DFT-LDA gives ordered GeS0.5Te0.5 in Pm, #6 (+1.6% (001) biaxial strain) a mean atomic volume of 24.2 Å^3/atom.
WC predicts that paraelectric lithium niobate has a mean atomic volume of 10.7 Å^3/atom. Measurements on it find a volume of 10.29 Å³/atom (diffraction).
GGA-PBEsol gives Na2TaNbO6 in P4/mmm, #123 (-1.5% (001) biaxial strain) a mean atomic volume of 12.0 Å^3/atom.
GGA-PBE gives GeZn3O4 in P3m1 a mean atomic volume of 13.4 Å^3/atom.
r²SCAN gives CuAu-type In0.5Ga0.5As (+0.8% (001) biaxial strain) a mean atomic volume of 25.7 Å^3/atom.
GGA-PBEsol gives YSc3AlN5 in Cm (+1% biaxial strain in the (010) plane) a mean atomic volume of 11.5 Å^3/atom.
GGA-PBEsol gives antimony arsenide in C2, #5 a mean atomic volume of 26.0 Å^3/atom. When SbAs (R-3m) is measured, the volume is 25.35 Å³/atom (diffraction).
GGA-PBEsol predicts that Cd5S2Se2Te in I-4m2, #119 has a mean atomic volume of 27.8 Å^3/atom.